First-principles data

In experiments on MnBi2Se4 (C2/m), the ordered moment is 3.45 μB (single crystal, for Mn, 4.2 K, single-crystal neutron diffraction). At the HSE06 level, MnBi₂Se₄ [C2/m] shows a maximum atom-resolved spin moment of 4.446 Bohr magnetons.
According to PBE, ordered Ga₁.₅Al₀.₅AsBi [Pm] (-1% isotropic strain within the (001) plane) has a density of electronic states g(E) within roughly 0.2 eV on either side of the Fermi level of 0.095 states/eV per atom, an E_strain of 1.906 meV per atom and a direction-averaged in-plane stress σ_ip (positive for tension) of -1.035 GPa.
At the PBE level, CuCrWS4 [P2/m] shows a formation energy per atom of -0.42 eV atom⁻¹.
According to PBEsol, ordered Ga₀.₅Al₀.₅N [P3m1] has a static k value of 9.4.
According to PBE, ordered Hf₀.₅Zr₀.₅O₂ [Pc] (-0.5% [001] uniaxial strain) has a unit cell dimension a of 5.109 angstrom, a length of lattice vector b of 5.082 angstrom, a c-axis lattice parameter of 5.268 angstrom, a mass per unit volume of 8.102 g/cm3, a ⟨d_NN⟩ of 2.073 angstrom and a shortest Hf–X distance (X in the first shell) of 2.045 angstrom.
According to GFN1-xTB (tight binding), ordered AlP₀.₇₅As₀.₂₅ [Amm2] has a bulk modulus K of 70 GPa.
According to PBEsol, CuGaS₂ [Pmn2₁] has a formation energy per atom of -0.26 eV atom⁻¹.
According to PBE+U, GeZr₂O₆ [C222] (remark: doubtful) has a harmonic average of the effective mass of holes over crystal directions of 3.256 m_e.
According to r²SCAN, orthorhombic CaTiO₃ (+2% isotropic strain within the (001) plane) (remark: doubtful) has a harmonic average of the effective mass of holes over crystal directions of 3.191 m_e.
At the PET-OMat-S (machine-learned potential) level, WGeSi [I4mm] shows a second-order elastic constant C44 of 142.2 GPa.
According to PBE0@PBE, ordered Ge₀.₅Si₀.₅O₂ [Cmmm] (at 1.5 GPa) has a calculated direct gap E_g,dir of 5.887 eV.
According to PET-MAD-S 1.6 (machine-learned potential), Ge2SSe [P4/nmm] has a formation energy per atom of -0.17 eV atom⁻¹.
According to PBE, Ca2RuNbO6 [I4/m] (on the lattice of Sr2RuNbO6) has a ⟨d_NN⟩ of 2.116 angstrom and a mean distance between the calcium site and the 12 closest atoms of 2.842 angstrom.
At the Stillinger-Weber (force field) level, ordered Cd₀.₂₅Hg₀.₂₅Zn₀.₅Te [R3m] (+0.75% isotropic strain within the (0001) plane) shows an average volume per atom of 31.2 A^3/atom.
According to PBE, Ba₂TiSnO₆ [Amm2] (in the unit cell of Pb₂TiSnO₆) has a lowest zone-centre optic mode frequency (negative when imaginary) of -186.9 cm-1 and a mean electronic dielectric constant ε_∞ of 5.180.
At the PBEsol level, Ga₆PAs₂Sb₃ [Pm] shows a formation energy per atom of -0.19 eV atom⁻¹.